Computed values

CuIn (P63/mmc), Sn substituting for In, 1 in 12; DFT-r2SCAN; ΔE_sub 0.20 eV
ordered Sr0.75Ca0.25O (Pm-3m, #221), N_{O} center (next to 6 Sr), 1 out of 16; N12 (remark: doubtful: it includes the strain energy of another functional's geometry); ΔE_sub 5.93 eV
Ti2CoAl2 (I4mm, #107), Va_{Al}[0] center (4-fold site), 25-atom host supercell, chemical potentials taken from the elemental phases; DFT-HSE06 (remark: doubtful: it includes the strain energy of another functional's geometry); energy of formation 3.60 eV
C40 chromium disilicide, Ir_{Si} center, 1 out of 18; PET-OMat-S (machine-learned potential); ΔE_sub 0.94 eV
LaIrO4(001) slab (P21/c, #14), 11.1 Å thick film; MACE-MPA-0 (machine-learned potential); surface energy σ 0.93 J/m2
InCu3Ga4O8 (Pmm2), Zn substituting for Ga (site 1 of 2), 1 in 8; PBEsol+D3(BJ); calculated gap between the highest occupied and lowest unoccupied levels 0.000 eV
W2Mo2Co (Cm, #8); DFT-r2SCAN; shortest interatomic distance 2.652 Å
RbSb2Se4(110) slab (P-1, #2), 10.6 Å thick film; r²SCAN+D3(BJ)-ATM; E_vac − E_CBM 3.12 eV
scheelite scandium vanadate, Pt_{V} center, 1 out of 4; DFT-r2SCAN; ΔE_sub 8.93 eV
AgSnCrSe3(010) slab (Cmcm, #63), 14.4 Å thick film; HSEsol; net magnetization 0.50 μB/atom
BaHf3N4 (P63/mmc, #194), Zr_{Hf} center (site 2 of 2), 1 out of 18; optPBE-vdW; density of states N(E) averaged over approximately E_F ± 0.4 eV 0.267 states/eV per atom
InGaTe5 (Cmc21, #36); r²SCAN+D3(BJ); harmonic mean of the directional hole effective masses 0.478 m₀; alloy formation enthalpy from the Cmc21 parent compounds Ga2Te5 and In2Te5 3.155 meV/atom
4H-gallium selenide, Pb_{Ga} center (site 2 of 4), 1 out of 24; DD-RSH-CAM (remark: doubtful); calculated widest gap in the density of states around E_F 0.452 eV; total magnetic moment per cell 1 μ_B; vs expt.: GaSe (P63mc): band gap = 3.5 eV (film, 1 layer, 77 K, scanning tunnelling spectroscopy)
HfTiIr2Co2Zn2 (P-4m2, #115), Va_{Zn}[0] center (site 1 of 2), supercell of 32 atoms; r²SCAN+SOC (remark: doubtful: the average over energy may be far from the value at the Fermi level itself, and can even change the other way); density of states N(E) averaged over approximately E_F ± 0.4 eV 0.371 states/eV per atom
CrTi2ZrN4 (I4/mmm, #139), Va_{Zr}[0] center, supercell of 32 atoms; DFT-PBEsol; density of states N(E) averaged over approximately E_F ± 0.4 eV 0.373 states/eV per atom; spin polarization ratio near the Fermi energy 6.70 %; largest atomic spin magnetic moment 2.117 μ_B
Ba2MgBi2 (Ibam, #72); PET-MAD-S 1.6 (machine-learned potential); bulk modulus B 27 GPa
ordered Sc2S0.5Se2.5 (C2/m, #12), Br_{Se} center (site 1 of 3), 1 out of 15; DFT-HSE06; ΔE_sub -0.02 eV
BaIr2Sn2(100) slab (I4/mmm, #139), 8.9 Å thick film; PET-OMAD-S (machine-learned potential); surface energy σ 0.93 J/m2
ordered In0.5Ga0.5Se (P3m1, #156), Br_{Se} center (site 4 of 4), 1 out of 16; r²SCAN+rVV10 (remark: doubtful: the moment doesn't fit the electron count, so bands are partly filled on this k-mesh); total magnetic moment per cell 0.556 μ_B; largest atomic spin magnetic moment 0.046 μ_B
Fr2KI3 (P-3m1, #164); DFT-PBEsol; bulk modulus B 11 GPa
Zr4ZnIn(110) slab (C2/m, #12), 7.2 Å thick film; DFT-HSE06; density of states N(E) averaged over approximately E_F ± 0.2 eV 0.585 states/eV per atom
TiAl (Pmma), (010) surface, 5.8 Å film; AM05; density of states N(E) averaged over approximately E_F ± 0.2 eV 1.415 states/eV per atom
Cr3N(11-20) slab (P6322, #182), 11.5 Å thick film; DFT-PBEsol; surface energy σ 3.28 J/m2
La3YNi8 (Cm, #8), Va_{Ni}[0] center (site 4 of 4), supercell of 36 atoms; DFT-HSE06; density of states N(E) averaged over approximately E_F ± 0.4 eV 0.438 states/eV per atom
pseudo-hollandite TlCr5Se8, Se_{Cr}[0] center (site 1 of 3), supercell of 28 atoms; PBEsol+DMFT; maximum dynamically screened moment of a d shell in the paramagnetic state 3.278 μ_B; max. instantaneous d moment 3.490 μ_B
CdHg2Se2Te(100) slab (Cmc21, #36), 6.6 Å thick film; DFT-r2SCAN; mean NN distance 2.630 Å; film thickness measured between the outermost atomic centers 4.705 Å; shortest interatomic distance 2.566 Å
V3Al (P4/mmm, #123), Ta_{V} center (9-fold site), doped with 16.7% tantalum; r²SCAN+rVV10; density of states N(E) averaged over approximately E_F ± 0.4 eV 0.771 states/eV per atom
ordered In0.5Ga0.5P (R-3m, #166), Cd_{In} center, 1 out of 8; PET-OMat-S (machine-learned potential); ΔE_sub 0.49 eV
Rh2In3 (P-3m1), (0001) surface, 21.9 Å film; DFT-r2SCAN; density of states N(E) averaged over approximately E_F ± 0.2 eV 0.514 states/eV per atom
VTa2NbC4(11-20) slab (R3m, #160), 4.6 Å thick film; r²SCAN+SOC; density of states N(E) averaged over approximately E_F ± 0.2 eV 0.474 states/eV per atom
Ba4SiCl4(110) slab (C2/m, #12), 13.2 Å thick film; r²SCAN+D3(BJ)-ATM; surface energy σ 0.54 J/m2
Ir3Zn (P-6m2); MACE-MPA-0 (machine-learned potential); softest optical mode frequency at q = 0 (negative if unstable) 64.53 cm^-1